crystal & symmetry & case & theory & ionization energy [eV] & experimental value \\
\hline
NaAgCl2 & P4/mmm & (110) surface, 11.0 Å film & r²SCAN & 5.24 & - \\
α-tin(II) selenide & - & ultrathin sheet, 2 layers & rev-vdW-DF2 & 4.53 & SnSe (orthorhombic (GeS-type, Pnma)): ionisation energy = 4.92 eV ((100) face, XPS secondary cut-off) \\
α-quartz GeO2 & P3221 & (0001) surface, 19.0 Å film & PBE+rVV10L & 8.35 & - \\
BiBr3 & C2/m & sheet, 1 layer & PBE+D3(BJ) & 7.17 & - \\